Simulation summary

* Na5NbO5 (sodium niobium oxide) (C2/c, No. 15): r2SCAN meta-GGA modulus of rigidity 31 GPa, Young's modulus E 80 GPa
* Y12Ni6Cd intermetallic (Im-3, No. 204): r2SCAN meta-GGA modulus of rigidity 26 GPa, Young's modulus E 68 GPa
* orthorhombic indium molybdate: r2SCANh formation energy from the elements -2.02 eV atom⁻¹
* ZrTi2N (Cmmm): linear response in r2SCAN total EPC strength 0.23
* sodium orthoantimonate (Na3SbO4) (P2/c, No. 13): HSE06 hybrid DFT theoretical band gap 4.21 eV
* La4Ge2Bi(1 0 0) (I-42d, No. 122): r2SCAN meta-GGA work function 2.12 eV
* cubic indium germanate: HSE06 hybrid DFT volume 10.4 Å³ per atom; vs experimental value: In2Ge2O7 (C2/m): volume = 12.73 Å³/atom (300 K, diffraction)
* Ta4GaTe4Se4 (F-43m, No. 216): r2SCAN+rVV10 (remark: the magnetic order is undecided) magnetization M 0.07 Bohr magnetons per atom
* K2SbO6P(0 0 1) (Pnma, No. 62): r2SCAN meta-GGA ionization potential 5.55 eV
* Al2Cu2Se3S (C2, No. 5): Boltzmann equation in r2SCAN relative coherence contribution to the lattice thermal conductivity at room temperature (BTE, r2SCAN) 1.67 %, r2SCAN Boltzmann-transport lattice thermal conductivity anisotropy (highest/lowest direction) at room temperature 1.09, lattice thermal conductivity along the least conductive direction at room temperature (r2SCAN) 5.54 W/(m K), ⟨Γ/ω⟩ (phonon BTE, r2SCAN, 300 K) 2.33 %, average lattice thermal conductivity at room temperature from the Boltzmann transport equation with r2SCAN 5.75 W/(m K)
* SnCdAg2Te3S (P1, No. 1): HSE06 hybrid DFT theoretical minimum direct band gap 0.90 eV
* Na2PdS2 (sodium palladium sulfide) (Cmc21, No. 36): r2SCAN+rVV10 formation energy from the elements -0.99 eV atom⁻¹